Computed values

Crystal	Symmetry	Theory	Result	experiment
rutile hafnia	-	revPBE	cell volume per atom 13.0 A^3/atom	HfO2 (P21/c): volume 11.53 Å³/atom (diffraction)
ZnHf	Pm-3m	WC	modulus of rigidity (Hill average) 52.07 GPa; Young's modulus E in the Hill approximation 137.6 GPa; C11 161.0 GPa; C12 112.2 GPa; C44 86.01 GPa; Poisson's ratio ν_H in the Hill approximation 0.321	-